Computed values

We ran vdW-DF2 on rhombohedral Ta4Na2O11 (space group No. 167) and found that its length of lattice vector a is 6.363 Å and its c lattice constant is 37.380 Å. Experimentally, it has a = 6.209, c = 36.619 Å (natrotantite). When orthorhombic LuLa3Se6 (space group No. 58) is calculated with r2SCAN+rVV10, the length of lattice vector a is 14.684 Å, the b is 17.660 Å and the c lattice constant is 4.166 Å. In experiments on LuLa3Se6 (Pnnm), a = 14.62, b = 17.574, c = 4.154 Å (193 K, diffraction, on the paper's own axes).